First-principles data

Calculations on epsilon-Bi2O3 with r2SCAN+D4 yield a formation energy of -1.3 eV/atom. In experiments on Bi2O3 (monoclinic, P21/c), the formation enthalpy is -574 kJ/mol, or -1.19 eV/atom (298 K).
Calculations on K4SeS2 (R-3m) with DFT (r2SCAN) yield a formation energy of -1.1 eV/atom.
With r2SCAN+U+rVV10, we obtain for Pb2FeWO6 (Pnma) a formation energy of -1.8 eV/atom.
With DFT (r2SCAN), we obtain for LiZnF3 (Pnma) a formation energy of -2.8 eV/atom.
With DFT (PBE), we obtain for CsCl-type TbTe a formation energy of -1.2 eV/atom. Measurements on TbTe (Fm-3m) find a formation enthalpy of -340 kJ/mol (powder, 298 K, EMF of concentration cells).
Calculations on chalcopyrite AgInSe2 (I-42d) with DFT (PBE) yield a formation energy of -0.4 eV/atom. In experiments on it, the formation enthalpy is -241.8 kJ/mol.
With DFT (r2SCAN), we obtain for Hf3ZrO8 (P1) a formation energy of -3.8 eV/atom.
With DFT (r2SCAN), we obtain for Sr2CaRuO6 (P21/c) a formation energy of -2.4 eV/atom.
With r2SCAN0, we obtain for CsKCa2F6 (Imm2) a formation energy of -3.8 eV/atom.
With r2SCAN+rVV10, we obtain for Rb4ZnBi2 (C2221) a formation energy of -0.5 eV/atom.
Calculations on BaB6 (Pm-3m) with DFT (PBE) yield a formation energy of -0.4 eV/atom. As measured, it has a formation enthalpy of -79.6 kcal/mol, or -0.493 eV/atom (298 K).
Calculations on TiNbAlB6 (P-6m2) with DFT (r2SCAN) yield a formation energy of -0.6 eV/atom.
Calculations on Cs4BiCl (I4_1/amd) with r2SCAN+rVV10 yield a formation energy of -1.1 eV/atom.
With r2SCAN+rVV10, we obtain for BaCuNbSe4 (I-4) a formation energy of -1.2 eV/atom.
With DFT (r2SCAN), we obtain for AuPS4 (P4_2/mcm) a formation energy of -0.2 eV/atom.
With DFT (r2SCAN), we obtain for LiTi2C (P6_3/mmc) a formation energy of -0.4 eV/atom.